As2HfNi4 in #136 by DFT-r2SCAN → net spin moment 0.0 μ_B/atom
IrO4Rb4 in #12 by DFT-r2SCAN → net spin moment 0.0 μ_B/atom
FeGe3Lu8O20 in #1 by HSEsol → net spin moment 0.0 μ_B/atom
GdInNi4 in #216 by DFT-r2SCAN (remark: the magnetic order is undecided) → net spin moment 1.1 μ_B/atom [measured: saturation moment per atom 1.15 μB (powder, 2 K, SQUID magnetometry)]
Li2Sn5Sr3 in #63 by DFT-r2SCAN → net spin moment 0.0 μ_B/atom
Dy3Se2 in #166 by r2SCAN+rVV10 (remark: 4f moments left out) → net spin moment 0.2 μ_B/atom
N3TaZn2 in #36 by r2SCANh → net spin moment 0.0 μ_B/atom
BTe in #194 by optB86b-vdW → net spin moment 0.0 μ_B/atom
cubic Li3Sb by r2SCAN+rVV10 → net spin moment 0.0 μ_B/atom
RhTa3 in #223 by DFT-r2SCAN → net spin moment 0.0 μ_B/atom
CoGeMn2 in #44 by DFT-r2SCAN → net spin moment 0.0 μ_B/atom [measured: CoGeMn2 (F-43m): saturation moment per atom 0.7475 μB (polycrystal, 5 K, SQUID)]
NiO3PScSr2 in #129 by DFT-r2SCAN → net spin moment 0.0 μ_B/atom
CuDy3Se7Sn in #173 by r2SCAN+rVV10 (remark: 4f moments left out) → net spin moment 0.0 μ_B/atom
N6Sr5Ti2 in #2 by DFT-r2SCAN → net spin moment 0.0 μ_B/atom
ordered Mg0.75Zn0.25V4O9 in #1 by r2SCAN+U (remark: the magnetic order is undecided) → net spin moment 0.0 μ_B/atom
Cu2LiSn in #194 by DFT-PBEsol → net spin moment 0.0 μ_B/atom